Simulation summary

When BiSb3Se4Te2 [Pm] is calculated with PET-OMat-S+D3(BJ) (machine-learned potential), the volume is 28.7 Å³ per atom.

We ran rev-vdW-DF2 on SbNO [Cc] (+1% biaxial strain in the (001) plane) (remark: doubtful: it relaxed to a cell whose proportions differ from the given one's by over 8%) and found that its lowest optical phonon at the zone centre (negative if imaginary) is 146.7 cm⁻¹.

When Pd2PtCu [P4/mmm] (on the lattice of Pd2PtAu) is calculated with HSE06 hybrid DFT, the calculated band gap is 0.00 eV.

When silicon [C2/m] (-1% uniaxial strain along [100]) is calculated with spline MEAM (force field), the volume is 20.2 Å³ per atom. As measured, unstrained Si (Fd-3m) has a volume of 20.02 Å³/atom (diffraction).

When Ba2La4SO7 [R3m] is calculated with HSE06 hybrid DFT (remark: without LO-TO splitting), the highest zone-center phonon frequency is 469 cm⁻¹.

When TlInBi2S4 [R-3m] (1 + 1 superlattice) is calculated with HSE06 hybrid DFT, the calculated band gap is 0.54 eV.

When KLaTi2O6 [Imm2] is calculated with r2SCAN+D3(BJ) (remark: without LO-TO splitting), the highest zone-center phonon frequency is 829 cm⁻¹.

When CrAsSiO [P4/nmm] is calculated with PBEsol+SOC, the largest spin moment on one atom is 3.320 μB and the largest orbital moment on one atom, in size is 0.037 μB.

When VRu2Si [Fm-3m] (at 5 GPa) is calculated with DFT-LDA (remark: not the ground state), the calculated band gap is 0.00 eV.

When Mg2SnSiN4 [I-42m] (-3% uniaxial strain along [100]) is calculated with GGA-PBEsol, the lowest optical phonon at the zone centre (negative if imaginary) is 195.7 cm⁻¹, the mean electronic relative permittivity is 5.417 and the long-wavelength refractive index (mean over directions) is 2.328.

When Sr2ZnCd3Al2Si2 [C2] is calculated with PET-OMat-S (machine-learned potential) (remark: without LO-TO splitting), the highest zone-center phonon frequency is 370 cm⁻¹.

When K3Ta2NbO9 [Cmmm] is calculated with SevenNet-l3i5 (machine-learned potential), the formation energy is -2.59 eV per atom.

When AlGaTe3 [Cc] is calculated with r2SCAN meta-GGA, the longitudinal speed of sound in a polycrystal is 3.132 km/s, the transverse speed of sound in a polycrystal is 1.851 km/s and the elastic Debye temperature is 191.3 K.

We ran GFN1-xTB (tight binding) on Ge2Si2C [R3m] (-1.2% biaxial strain in the (0001) plane) and found that its volume is 17.8 Å³ per atom.

When NbRuAl2 [P4/mmm] is calculated with rev-vdW-DF2, the formation energy is -0.46 eV per atom.

When BaSrLaCa3 [I4/mmm] is calculated with r2SCAN meta-GGA, the calculated band gap is 0.00 eV.